Simulation summary

Q: What does mBEEF give for BaB2HfO6 (space group R-3)?
A: The hole effective mass mh* harmonically averaged over directions is 3.645 m_e.

Q: What does r2SCAN give for orthorhombic SrGa₂O₄ (space group Pnma) (on the lattice of CaGa2O4)?
A: The hole effective mass mh* harmonically averaged over directions is 1.485 m_e.

Q: What does LDA give for triclinic Na₂Sb₂TeSe₃ (space group P1) (remark: doubtful)?
A: The hole effective mass mh* harmonically averaged over directions is 0.436 m_e.

Task: estimate the vdW-DF result for Na2ZnSiSe4 (space group I-4) (remark: doubtful).
Answer: hole effective mass mh* harmonically averaged over directions 0.591 m_e

Q: What does r2SCAN give for orthorhombic CaPb₂Te₃ (space group Immm) (+1% uniaxial strain along [010], other dimensions held)?
A: The hole effective mass mh* harmonically averaged over directions is 0.185 m_e, the E_strained − E_unstrained is 1.052 meV atom⁻¹ and the σ (uniaxial, tension positive) is 0.997 GPa.

Task: estimate the r2SCAN result for orthorhombic InAl₃AsSb₃ (space group Amm2).
Answer: hole effective mass mh* harmonically averaged over directions 0.168 m_e and median photon energy of the optical transitions 3.898 eV

Task: estimate the r2SCAN result for Mg2SnSe4 (space group Cmc21) (remark: doubtful).
Answer: hole effective mass mh* harmonically averaged over directions 0.675 m_e

Q: What does PBEsol give for orthorhombic AgAu₃Bi₄O₈ (space group Imm2)?
A: The hole effective mass mh* harmonically averaged over directions is 1.642 m_e.

Q: What does r2SCAN give for Cs4Li3AgTi2Te8 (space group C2)?
A: The hole effective mass mh* harmonically averaged over directions is 0.872 m_e.

Task: estimate the r2SCAN result for rhombohedral SrPdCl₆ (space group R-3m).
Answer: hole effective mass mh* harmonically averaged over directions 2.050 m_e

Task: estimate the PBEsol result for tetragonal BAs (space group P4₂/mnm).
Answer: hole effective mass mh* harmonically averaged over directions 0.309 m_e

Measurements on Bi2O2Se (I4/mmm) find a hole mass of 2.41 m_e (single crystal, longitudinal, ARPES).
Q: What does vdW-DF2 give for Bi2O2Se (space group I4/mmm) (remark: doubtful: the gap is so narrow that the bands may be inverted)?
A: The hole effective mass mh* harmonically averaged over directions is 0.545 m_e.